DFT (PBEsol) run on 2H-Si0.5Ge0.5, +2.4% biaxial strain parallel to (0001) finished: wavenumber of the lowest-lying optical phonon at the Brillouin zone centre (negative if imaginary) = 66.67 cm^-1
SevenNet-0 (machine-learned potential) run on ReTe2 (rhenium ditelluride) (Pa-3) (remark: doubtful: it includes the strain energy of another functional's geometry) finished: formation energy from the elements = 0.13 eV per atom
DFT (PBE) run on Ir3Cu4Al5 (Cmm2) finished: atomic volume = 14.0 Å³ per atom
rSCAN run on ZrPtGe2 (Pmn21), +3.6% biaxial strain in the (010) plane finished: DOS near EF (about ±0.2 eV) = 0.382 states/eV per atom
DFT (PBE) run on Mg2ZnO3 (P-3m1), +1.6% axial strain in the [1-100] direction finished: atomic volume = 9.9 Å³ per atom
DFT (PBEsol) run on Nb4Ni3P8 (P-4m2) finished: calculated bandgap energy = 0.00 eV
DFT (PBEsol) run on InGa3As4 (Amm2) finished: atomic volume = 24.1 Å³ per atom
DFT (PBE) run on ScInN2 (R-3m), +1.2% uniaxial strain along [1-100] finished: wavenumber of the lowest-lying optical phonon at the Brillouin zone centre (negative if imaginary) = 118.6 cm^-1, relative permittivity εr (electronic contribution, averaged over directions) = 9.302
DFT (PBEsol) run on RuCo (R-3m) (remark: not the ground state) finished: DOS near EF (about ±0.2 eV) = 1.348 states/eV per atom, mean Fermi speed = 4.145 10⁵ m/s, spin polarization around the Fermi energy = -9.34 %, largest local spin magnetic moment μ_spin = 0.962 μB, total-energy difference E − E_Cmmm = -231.3 meV per atom
DFT (PBEsol) run on HgMg3S2Se2 (P3m1), -3% biaxial strain in the (11-20) plane finished: strain energy per atom = 9.266 meV per atom, average in-plane stress (σxx + σyy)/2 (tensile > 0) = -1.822 GPa
DFT (PBE) run on W3Mo2 (Fmmm), -3% biaxial strain in the (001) plane finished: atomic volume = 15.5 Å³ per atom
MACE-MPA-0 (machine-learned potential) run on LiNiO2 (lithium nickel oxide) (C2/m), +3% biaxial strain parallel to (100) finished: atomic volume = 9.2 Å³ per atom
HSEsol run on gamma-Si3N4 (Fd-3m) finished: calculated smallest direct gap = 4.706 eV [measured: band gap = 5.05 eV (γ, spinel)]
CHGNet 0.3.0 (machine-learned potential) run on zincblende zinc sulphide (F-43m) finished: atomic volume = 20.2 Å³ per atom [measured: volume = 20.51 Å³/atom (diffraction)]
DFT (PBE) run on HfPtSi (F-43m) finished: atomic volume = 19.0 Å³ per atom [measured: HfPtSi (Pnma): volume = 15.91 Å³/atom (diffraction)]
DFT (r2SCAN) run on AlV2O4 (Fd-3m), started as Imma (remark: not the ground state) finished: magnetic moment per atom = 0.71 μB/atom
GFN1-xTB (tight binding) run on ordered Sn0.125Si0.875C (R3m), +3.6% [0001]/[1-100] shear strain finished: orientationally averaged effective hole mass (harmonic average) = 1.303 m₀
DFT (PBE) run on BiMn2AsO6 (R3) finished: magnetic moment per atom = 0.80 μB/atom
GFN1-xTB (tight binding) run on ordered Si0.5Sn0.5 (C2/c) finished: wavenumber of the lowest-lying optical phonon at the Brillouin zone centre (negative if imaginary) = 19.07 cm^-1
SevenNet-0 (machine-learned potential) run on SrCo2ZrO6 (P4/mmm) finished: isotropic shear modulus μ (Hill approximation) = 61.90 GPa, VRH Young's modulus = 163.0 GPa, elastic tensor component C11 = 241.3 GPa, elastic tensor component C12 = 73.41 GPa, elastic tensor component C13 = 113.6 GPa, elastic tensor component C33 = 261.4 GPa
DFT (PBEsol) run on Na3PaF8 (sodium octafluoroprotactinate(V)) (I4/mmm) finished: total (electronic + ionic) dielectric constant = 6.8
DFT (PBE) run on Ge2Sn5C (Pm) finished: formation energy from the elements = 0.39 eV per atom
PET-MAD-S 1.6+D3(BJ) (machine-learned potential) run on InGa3Al2P6 (R3) finished: incompressibility = 80 GPa
RPBE run on PbSi5N8 (Pm) finished: CBM effective mass = 0.59 m₀
MACE-MPA-0+D3(BJ) (machine-learned potential) run on KAuO5 (Ibam) (remark: doubtful: it relaxed to a cell whose proportions differ from the given one's by over 8%) finished: wavenumber of the lowest-lying optical phonon at the Brillouin zone centre (negative if imaginary) = -519.7 cm^-1
DFT (PBEsol) run on half-Heusler NbCoSb, +0.8% biaxial strain parallel to (001) finished: atomic volume = 17.3 Å³ per atom
HSE06@PBE run on LiZn2InTe4 (I-42m), at 0.5 GPa finished: calculated bandgap energy = 1.97 eV
DFT (PBEsol) run on WRuO4 (Pmmm) (remark: doubtful: it includes the strain energy of another functional's geometry) finished: formation energy from the elements = -1.54 eV per atom
r2SCAN+rVV10 run on CrMoC (I-4m2) finished: calculated bandgap energy = 0.00 eV
DFT (r2SCAN) run on MgCdHg2Te4 (Pmm2), -0.75% axial strain in the [001] direction finished: longest Hg bond length in the first coordination shell = 2.853 angstrom, avg. transverse strain εT = 0.298 %
DFT (PBE) run on HfWO4 (Cmmm), -1% axial strain in the [001] direction finished: DOS near EF (about ±0.2 eV) = 0.723 states/eV per atom, strain energy per atom = 0.600 meV per atom, uniaxial stress (+ tensile, − compressive) = -1.874 GPa
TASK run on ordered Al0.5Ga0.5N (P3m1) finished: orientationally averaged effective hole mass (harmonic average) = 0.766 m₀